HgS2Sn (P-3m1) by AM05 (remark: doubtful: it includes the strain energy of another functional's geometry) => ΔEf -0.17 eV/atom
(10-10)-oriented Mg3N2 surface (P63/mmc), thickness t = 6.0 Å by vdW-DF-cx => E_vac − E_CBM 3.03 eV
BaHgS4Sn (Ama2), neutral Hg(i) defect, supercell of 28 atoms by DFT-HSE06 (remark: doubtful: the cells may differ in a second way, such as a distortion that only some of them made, so their differences needn't come from the stated change) => theoretical widest band gap in the vicinity of the Fermi level 2.376 eV, theoretical E_LUMO − E_HOMO 2.376 eV; vs observed: undoped BaHgS4Sn (Ama2): band gap 2.77 eV (powder)
Hf2Nb2VC5 (R-3m), neutral C vacancy (next to 6 Hf), 40-atom cell, from the pure elements by r²SCAN+SOC (remark: doubtful: it includes the strain energy of another functional's geometry) => ΔEf 2.05 eV
HfCu8In3 (P1), neutral Cu-on-In antisite (next to 12 Cu and 4 In), 36-atom cell by r²SCAN+SOC => electronic density of states near the Fermi level (within about 0.4 eV) 0.235 states/eV per atom
BrCl2Li2Rb (Immm) by DFT-HSE06 => theoretical VBM–CBM gap 6.09 eV
AgCo2Cu2 (R-3m) by PBEsol+DMFT => largest long-lived d-shell local moment in the paramagnetic state 1.077 μ_B, highest instantaneous on-site magnetic moment of the d electrons 1.701 μ_B
(001)-oriented AsAuTe surface (C2/m), thickness t = 11.8 Å by DFT-HSE06 => vacuum work function 4.82 eV